Computed values

We ran r2SCAN on cubic NbNiSn (F-43m, cubic) and found that its volume is 17.8 Å³ per atom. When monoclinic K3PaPu2S6 (C2/m, monoclinic) is calculated with r2SCAN+rVV10, the volume is 26.8 Å³ per atom. When orthorhombic La2NiZrS5 (Cmc21, orthorhombic) is calculated with r2SCAN, the volume is 20.8 Å³ per atom. In the lab, CsReBr4 (Pbca) shows a volume of 34.55 Å³/atom (diffraction). We ran r2SCAN+rVV10 on orthorhombic CsReBr4 (Pbca, orthorhombic) and found that its volume is 33.8 Å³ per atom. When tetragonal ZrPd2Pt5 (I4/mmm, tetragonal) is calculated with r2SCAN, the volume is 15.7 Å³ per atom. We ran r2SCAN on tetragonal V4Cr3Al (P4/mmm, tetragonal) and found that its volume is 13.0 Å³ per atom. We ran r2SCAN on monoclinic Sc2PdSn (P21/m, monoclinic) and found that its volume is 20.9 Å³ per atom. We ran r2SCAN+rVV10 on monoclinic Sn4PoSe3 (Pm, monoclinic) and found that its volume is 29.3 Å³ per atom. We ran r2SCAN on monoclinic Yb2RuOsO6 (C2/m, monoclinic) and found that its volume is 11.7 Å³ per atom. When ScCu3Zn9 (C2/m) is calculated with r2SCAN, the volume is 14.0 Å³ per atom. When orthorhombic Sr2PuO4 (Pbam, orthorhombic) is calculated with r2SCAN+U, the volume is 16.2 Å³ per atom. As measured, LaMnO3 (Pnma) has a volume of 12.24 Å³/atom (diffraction). When LaMnO3 (C2/c) is calculated with r2SCAN+U, the volume is 12.1 Å³ per atom.